Simulation summary

We ran r2SCAN on CsKC₈N₆ [#8] (remark: doubtful: two programs disagree under PBEsol) and found that its atomic volume is 20 Å³ per atom. When Sr₂Bi₃ [#71] is calculated with PET-OMat-S (machine-learned potential), the atomic volume is 36 Å³ per atom. When Sr2Bi3 (Pnna) is measured, the volume is 35.03 Å³/atom (diffraction). We ran PET-MAD-S 1.6 (machine-learned potential) on Cu2GeSe3 [P31m] and found that its atomic volume is 22 Å³ per atom. In experiments on Cu2GeSe3 (Cc), the volume is 21.48 Å³/atom (293 K, diffraction). We ran LDA on BaMgAg₂Al₂ [#164] and found that its atomic volume is 23 Å³ per atom. We ran r2SCAN on Pd₃Ga [#221] and found that its atomic volume is 15 Å³ per atom. When PdCu₂Sn₄ [#166] is calculated with r2SCAN+rVV10, the atomic volume is 20 Å³ per atom. We ran PBEsol on Sr₂AgMg [#38] and found that its atomic volume is 34 Å³ per atom. When WH [#194] (under biaxial strain of -4.5% in the (0001) plane) is calculated with r2SCAN, the atomic volume is 8 Å³ per atom. We ran r2SCAN on WSi₂C₃ [#156] and found that its atomic volume is 11 Å³ per atom. When Y₃ScIr₄ [#123] is calculated with PBEsol, the atomic volume is 19 Å³ per atom. When CaC2-type BaO₂ (uniaxial strain ∥ [110]: +0.75%) is calculated with PBEsol, the atomic volume is 16 Å³ per atom. In experiments on unstrained BaO2 (I4/mmm), the volume is 16.52 Å³/atom (diffraction). When SrRuTeO6 [P312] (-2.4% uniaxial strain along [0001]) is calculated with MACE-MPA-0+D3(BJ) (machine-learned potential), the atomic volume is 14 Å³ per atom. When ZnTiF₆ [#148] is calculated with PBEsol+U, the atomic volume is 14 Å³ per atom. We ran HSE06 on ScIn2Al [I-4m2] and found that its atomic volume is 21 Å³ per atom. When TiRh₇ [#225] (under biaxial strain of +1% in the (001) plane) is calculated with HSE06, the atomic volume is 14 Å³ per atom. When In₂Al₅P₃As₄ [#160] is calculated with HSE06, the atomic volume is 23 Å³ per atom. When VCuAu₂ [#119] is calculated with r2SCAN (remark: not the ground state), the atomic volume is 15 Å³ per atom. When TiTaNi₂Al₄ [#25] (uniaxial strain ∥ [001]: -2%) is calculated with EAM (force field) (remark: doubtful: it relaxed to a cell whose proportions differ from the given one's by over 8%), the atomic volume is 15 Å³ per atom. We ran HSE06 on MoSi2-type Cr₂Al (under biaxial strain of +0.8% in the (110) plane) and found that its atomic volume is 12 Å³ per atom. When CuAgZnGeS₄ [#82] is calculated with HSE06, the atomic volume is 20 Å³ per atom. We ran GFN1-xTB (tight binding) on ZrS₂ [#87] and found that its atomic volume is 27 Å³ per atom. When Ru2Si [P-62m] is calculated with r2SCAN, the atomic volume is 13 Å³ per atom. When BaCdO₂ [#152] is calculated with HSE06, the atomic volume is 20 Å³ per atom. As measured, BaCdO2 (Pnma) has a volume of 16.86 Å³/atom (diffraction). We ran PET-OMat-S (machine-learned potential) on TiTaW₂ [#216] and found that its atomic volume is 17 Å³ per atom. When ScMnFeCo3 [R3m] is calculated with r2SCAN+rVV10, the atomic volume is 13 Å³ per atom. When VZn [P21/m] is calculated with PBEsol, the atomic volume is 13 Å³ per atom. We ran PBEsol on zincblende SnGe (under 2 GPa) and found that its atomic volume is 28 Å³ per atom. We ran HSE06+D3(BJ) on SnBrI3 [P21] (at 2 GPa) (remark: doubtful) and found that its atomic volume is 36 Å³ per atom. We ran r2SCAN-L on GaAlNP [#156] and found that its atomic volume is 15 Å³ per atom. We ran rVV10 on Pt₂Te₂Cl₃F [#1] and found that its atomic volume is 24 Å³ per atom. We ran LDA on NbCo₃Al₂ [#123] and found that its atomic volume is 12 Å³ per atom. We ran r2SCAN on Cu₂Ga₃ [#164] and found that its atomic volume is 15 Å³ per atom.